Computed values

Task: estimate the PBEsol result for CuSbTe (Pnma) (remark: without LO-TO splitting).
Answer: highest zone-center phonon 201 cm⁻¹

Task: estimate the MACE-MPA-0 (machine-learned potential) result for RuPtZnAl (F-43m) (remark: without LO-TO splitting).
Answer: highest zone-center phonon 284 cm⁻¹

Task: estimate the PBEsol result for LaGaIn2O6 (R-3) (remark: without LO-TO splitting).
Answer: highest zone-center phonon 579 cm⁻¹

Q: What does HSE06 give for BaZn2Al2 (P4/mmm) (remark: without LO-TO splitting)?
A: The highest zone-center phonon is 246 cm⁻¹.

Task: estimate the r²SCAN result for NbGa3 (I4/mmm) (remark: without LO-TO splitting).
Answer: highest zone-center phonon 249 cm⁻¹

Task: estimate the r2SCAN+D3(BJ) result for Li2Ba2ZrS5 (C2/m) (remark: without LO-TO splitting).
Answer: highest zone-center phonon 477 cm⁻¹

Q: What does r²SCAN give for AlB2-type zirconium boride (shear strain of +6.75% between the [11-20] and [1-100] directions) (remark: without LO-TO splitting)?
A: The highest zone-center phonon is 866 cm⁻¹.

Task: estimate the PBEsol result for indium orthotantalate (InTaO4) (Cmmm) (remark: without LO-TO splitting).
Answer: highest zone-center phonon 795 cm⁻¹
Experimentally, InTaO4 (P2/c) has a highest zone-centre phonon of 829 cm⁻¹ (powder, Raman scattering).